Calculated properties

Q: What does DD-r2SCANH with spin-orbit coupling give for M'-YTaO4 (P2/c)?
A: The calculated energy band gap is 6.63 eV.
When it is measured, the band gap is 5.1 eV (powder, absorption edge and luminescence excitation).

Q: What does r2SCAN+U+rVV10 give for AgFeBr4 (P-42c)?
A: The calculated energy band gap is 1.64 eV.

Q: What does r2SCAN+rVV10 give for YHSe (P-6m2)?
A: The calculated energy band gap is 2.03 eV.

Q: What does DFT-HSE06 give for Na3Lu2Nb3O12 (Ia-3d)?
A: The calculated energy band gap is 6.09 eV.